Calculated properties

Crystal; System; Functional; Mean atomic volume [Å^3/atom]; expt.
tilasite (CaMgAsO₄F); at p = 4 GPa; rMS-RPBEl; 12.3; CaMgAsO4F (C2/c) at ambient pressure: volume = 12.11 Å³/atom (diffraction)